Simulation summary

At the HSE06+D3 level, Pt2S3Se [P2/m, no. 10] shows a length of lattice vector a of 8.076 Å, a lattice parameter b of 3.573 Å, a c lattice constant of 8.130 Å, a theoretical density of 8.117 g cm⁻³, an average nearest-neighbor distance of 2.389 Å and a lattice parameter β (conventional cell) of 99.63 °.
According to r²SCAN, Ga(In) in Mg2NbRh4In [P4/mmm, no. 123] (sublattice concentration 1/4) has a length of lattice vector a of 4.369 Å, a c lattice constant of 6.367 Å, an average distance from the dopant site to its 14 nearest neighbors of 2.862 Å and a per-atom volume change ΔV/V_0 of -1.357 %.
According to r²SCAN, Bi(Zr) in ZrS [I4_1md, no. 109] (sublattice concentration 1/18) has a length of lattice vector a of 3.474 Å, a c lattice constant of 12.10 Å, an average distance from the dopant site to its 6 nearest neighbors of 2.833 Å and a per-atom volume change ΔV/V_0 of 2.038 %.
According to r²SCAN, Ru(Ti) in TiAl2 [Cmmm, no. 65] (sublattice concentration 1/12) has a length of lattice vector a of 3.930 Å, a lattice parameter b of 12.08 Å, a c lattice constant of 3.943 Å, an average distance from the dopant site to its 12 nearest neighbors of 2.807 Å and a per-atom volume change ΔV/V_0 of -0.753 %.
According to r²SCAN, Hg(Zn) in wurtzstannite Cu2ZnSnS4 (sublattice concentration 1/4) has a length of lattice vector a of 7.666 Å, a lattice parameter b of 6.649 Å, a c lattice constant of 6.342 Å, an average distance from the dopant site to its 4 nearest neighbors of 2.549 Å and a per-atom volume change ΔV/V_0 of 1.901 %.
At the r²SCAN+D3(BJ) level, Pt(Ta) (site 1 of 2) in 6R-TaS2 [R3m, no. 160] (sublattice concentration 1/8) shows a length of lattice vector a of 3.354 Å, a c lattice constant of 35.55 Å, an average distance from the dopant site to its 6 nearest neighbors of 2.448 Å and a per-atom volume change ΔV/V_0 of -0.006 %.
According to r²SCAN, Pd5HgSe [P4/mmm] has a length of lattice vector a of 4.037 Å and a c lattice constant of 7.120 Å. As measured, Pd5HgSe (P4/mmm) has a = 4.013, c = 7.039 Å (powder XRD).
At the HSE level, S(O) (next to 3 Ga) in ScInGa2O6 [Cm, no. 8] (sublattice concentration 1/18) shows a length of lattice vector a of 12.60 Å, a lattice parameter b of 3.250 Å, a c lattice constant of 6.266 Å, an average distance from the dopant site to its 3 nearest neighbors of 2.382 Å and a per-atom volume change ΔV/V_0 of 3.602 %.
At the GGA-PBEsol level, Hf substituting for Fe in Co2FeSi [Fm-3m] (1 in 8) shows a length of lattice vector a of 5.594 Å, an average distance from the dopant site to its 8 nearest neighbors of 2.507 Å and a per-atom volume change ΔV/V_0 of 2.388 %.
At the r²SCAN level, RbK2I3 [P-3m1, no. 164] shows a length of lattice vector a of 5.084 Å and a c lattice constant of 12.48 Å.
According to r²SCAN, LaPtAlO6 [P312, no. 149] has a length of lattice vector a of 5.075 Å and a c lattice constant of 5.213 Å.
According to r²SCAN, Y8Ti [I4/mmm, no. 139] has a length of lattice vector a of 10.63 Å, a c lattice constant of 4.937 Å, a theoretical density of 4.519 g cm⁻³, an average nearest-neighbor distance of 3.398 Å and a shortest nearest-neighbor distance of 3.346 Å.
At the r²SCAN level, Pt(Si) in gupeiite (Fe3Si) (sublattice concentration 1/8) shows a length of lattice vector a of 5.667 Å, an average distance from the dopant site to its 8 nearest neighbors of 2.515 Å and a per-atom volume change ΔV/V_0 of 2.475 %.
According to r²SCAN, Ba2CuO3 [C2/m, no. 12] has a length of lattice vector a of 5.601 Å, a lattice parameter b of 13.07 Å, a c lattice constant of 3.797 Å, a theoretical density of 6.277 g cm⁻³, an average nearest-neighbor distance of 2.200 Å and an average distance from Ba to its 7 nearest neighbors of 2.755 Å.
According to r²SCAN, Hf(Ta) in C15 TaV2 [Fd-3m, no. 227] (sublattice concentration 1/8) has a length of lattice vector a of 7.130 Å, an average distance from the dopant site to its 16 nearest neighbors of 3.013 Å and a per-atom volume change ΔV/V_0 of 0.890 %.
At the r²SCAN level, BaSr2S3 [Immm, no. 71] shows a length of lattice vector a of 4.355 Å, a lattice parameter b of 6.194 Å and a c lattice constant of 13.11 Å.